First-principles data

* Ba2SrI6 (space group P-62m), +1.6% uniaxial strain along [11-20]: HSE06 cell parameter a 9.153 angstrom, length of lattice vector c 5.021 angstrom, crystal density 5.064 g/cm3, average nearest-neighbour interatomic distance 3.527 angstrom, shortest Ba–X distance (X in the first shell) 3.492 angstrom, maximum distance from Ba to its first-shell neighbors 3.812 angstrom
* intermetallic Ta5Ga6 (space group Cmmm), at a pressure of 5 GPa: r²SCAN cell parameter a 4.401 angstrom, unit-cell edge length b 27.73 angstrom, length of lattice vector c 2.832 angstrom, crystal density 12.72 g/cm3, average nearest-neighbour interatomic distance 2.602 angstrom, shortest Ga–X distance (X in the first shell) 2.392 angstrom
* intermetallic La4Rh2Cu3Au (space group Cm), (001)-plane biaxial strain: -1%: GGA-PBEsol cell parameter a 10.12 angstrom, unit-cell edge length b 3.977 angstrom, length of lattice vector c 11.39 angstrom, crystal density 8.829 g/cm3, average nearest-neighbour interatomic distance 2.709 angstrom, shortest La–X distance (X in the first shell) 2.789 angstrom
* S2Se4TaW2 (space group P3m1), at a pressure of 4 GPa: r2SCAN+D3(BJ) cell parameter a 3.266 angstrom, length of lattice vector c 18.79 angstrom, crystal density 8.888 g/cm3, average nearest-neighbour interatomic distance 2.491 angstrom, shortest S–X distance (X in the first shell) 2.443 angstrom, maximum distance from S to its first-shell neighbors 2.449 angstrom
* C6H8Al2O4 (space group P-1), at a pressure of 6 GPa: rVV10 cell parameter a 4.900 angstrom, unit-cell edge length b 4.833 angstrom, length of lattice vector c 7.121 angstrom, crystal density 2.010 g/cm3, average nearest-neighbour interatomic distance 1.156 angstrom, shortest Al–X distance (X in the first shell) 1.742 angstrom
* intermetallic Mo2RhNi (space group Pmmn): r²SCAN cell parameter a 4.353 angstrom, unit-cell edge length b 5.309 angstrom, length of lattice vector c 4.760 angstrom, crystal density 10.67 g/cm3, average nearest-neighbour interatomic distance 2.632 angstrom, shortest Rh–X distance (X in the first shell) 2.655 angstrom
* As2Bi4Se3 (space group P-3m1), +0.75% uniaxial strain parallel to [1-100]: HSE06+D3 cell parameter a 4.178 angstrom, length of lattice vector c 16.71 angstrom, crystal density 8.078 g/cm3, average nearest-neighbour interatomic distance 2.876 angstrom, shortest Se–X distance (X in the first shell) 2.835 angstrom, maximum distance from Se to its first-shell neighbors 3.078 angstrom
* CrMoAs2 (space group Pmc21), at 8 GPa: r²SCAN cell parameter a 3.247 angstrom, unit-cell edge length b 6.177 angstrom, length of lattice vector c 5.769 angstrom, crystal density 8.548 g/cm3, average nearest-neighbour interatomic distance 2.426 angstrom, shortest Cr–X distance (X in the first shell) 2.386 angstrom
* intermetallic VZnGa2 (space group I-4m2), -1.2% uniaxial strain parallel to [001]: r²SCAN cell parameter a 3.650 angstrom, length of lattice vector c 8.494 angstrom, crystal density 7.505 g/cm3, average nearest-neighbour interatomic distance 2.581 angstrom, shortest Zn–X distance (X in the first shell) 2.581 angstrom, maximum distance from Zn to its first-shell neighbors 2.800 angstrom
* intermetallic BaCaPb (space group P4/nmm): r²SCAN cell parameter a 5.313 angstrom, length of lattice vector c 8.453 angstrom, crystal density 5.353 g/cm3, average nearest-neighbour interatomic distance 3.360 angstrom
* SeTe5Ti3 (space group P3m1): r2SCAN+D3(BJ) cell parameter a 3.727 angstrom, length of lattice vector c 19.61 angstrom, crystal density 6.055 g/cm3, average nearest-neighbour interatomic distance 2.714 angstrom, shortest Se–X distance (X in the first shell) 2.551 angstrom, maximum distance from Se to its first-shell neighbors 2.551 angstrom
* S2Sb (space group C2/m): HSE06+D3 cell parameter a 13.67 angstrom, unit-cell edge length b 3.921 angstrom, length of lattice vector c 5.477 angstrom, crystal density 4.442 g/cm3, average nearest-neighbour interatomic distance 2.304 angstrom, lattice angle β of the conventional cell 108.8 °
* C6H2B2Cl2O4 (space group P-1), at 4 GPa: HSE06+D3 cell parameter a 4.115 angstrom, unit-cell edge length b 6.470 angstrom, length of lattice vector c 7.087 angstrom, crystal density 2.193 g/cm3, average nearest-neighbour interatomic distance 1.340 angstrom, shortest C–X distance (X in the first shell) 1.073 angstrom; vs expt.: C6H2B2Cl2O4 (P-1): a = 4.411, b = 6.761, c = 7.515 Å (100 K, diffraction, on the paper's own axes)
* intermetallic Ti5CrMn6 (space group Immm), at a pressure of 5 GPa: r²SCAN cell parameter a 4.121 angstrom, unit-cell edge length b 5.824 angstrom, length of lattice vector c 12.32 angstrom, crystal density 6.975 g/cm3, average nearest-neighbour interatomic distance 2.477 angstrom, shortest Mn–X distance (X in the first shell) 2.447 angstrom
* tantalum manganese phosphide (TaMnP) (space group Pnma): GGA-PBE cell parameter a 6.072 angstrom, unit-cell edge length b 3.660 angstrom, length of lattice vector c 7.006 angstrom; vs expt.: a = 6.132, b = 3.557, c = 7.167 Å (single crystal, 293 K, single-crystal X-ray diffraction, on the paper's own axes)
* AsGa4NP2 (space group P3m1): r²SCAN cell parameter a 3.736 angstrom, length of lattice vector c 24.58 angstrom, crystal density 4.804 g/cm3, average nearest-neighbour interatomic distance 2.225 angstrom